When SrFeNO₂ (P4/mmm) is calculated with DFT (PBE), the electronic density of states near the Fermi level (within about 0.2 eV) is 0.442 states/eV per atom, the degree of spin polarisation around EF is -2.58 % and the maximum local spin moment is 2.142 Bohr magnetons.
We ran DFT (PBEsol) on ordered InP₀.₅As₀.₅ (R3m) (+1.5% isotropic strain within the (0001) plane) and found that its length of lattice vector a is 4.295 Å, its lattice constant c is 82.18 Å, its D_calc is 5.092 g/cm³, its average nearest-neighbour interatomic distance is 2.586 Å, its minimum first-shell distance around P is 2.551 Å and its maximum distance from P to its first-shell neighbors is 2.598 Å.
We ran PET-OMat-S (machine-learned potential) on Co3Ni5B4 (Amm2) (-2% biaxial strain in the (001) plane) and found that its V/N is 8 Å³/atom.
We ran GW (G₀W₀@PBE) on WO₃ (tungsten trioxide) (P4/nmm) (+1.6% isotropic strain within the (001) plane) and found that its computed minimum vertical band gap is 1.049 eV. Measurements on unstrained WO3 (P21/c) find a smallest direct gap of 3.5 eV (direct optical gap, photoelectrochemical).
We ran DFT (PBEsol) on InAl3As4 (Cm) (+2% uniaxial strain along [001], other dimensions held) and found that its strain energy Es is 3.459 meV atom⁻¹ and its uniaxial stress (tension positive) is 2.357 GPa.
When MgCd2GeO4 (Amm2) is calculated with DFT-LDA, the computed minimum vertical band gap is 0.475 eV.
We ran DFT (PBE) on ordered LiTa₀.₅Nb₀.₅S₃ (R3̄) (-0.5% strain applied along the [0001] axis) and found that its electronic density of states near the Fermi level (within about 0.2 eV) is 0.049 states/eV per atom.
When Ti₂Mo₂CN₃ (Imm2) (applied [001]–[100] shear of +6.75%) is calculated with DFT (PBE), the electronic density of states near the Fermi level (within about 0.2 eV) is 0.382 states/eV per atom, the strain energy Es is 24.66 meV atom⁻¹ and the shear stress τ is 11.65 GPa.
When Zn₄CrAlO₇ (P6₃/mmc) is calculated with PBE+U, the net magnetization is 0.2 μB per atom.
We ran PET-MAD-S 1.6 (machine-learned potential) on zinc-blende mercury selenide (+2.4% isotropic strain within the (111) plane) (remark: without LO-TO splitting) and found that its ω_max(Γ) is 103 cm-1. As measured, unstrained HgSe (F-43m) has a highest zone-centre phonon of 133 cm⁻¹ (90 K, Raman scattering).
We ran DFT (PBE) on LaGa₂ (P6/mmm) (lattice fixed to that of LaCu₂) and found that its electronic density of states near the Fermi level (within about 0.2 eV) is 0.614 states/eV per atom and its average band velocity magnitude at EF is 4.374 10⁵ m/s.
When ScVSe₂Te₂ (P6̄m2) is calculated with PBE+D3(BJ), the net magnetization is 0.1 μB per atom.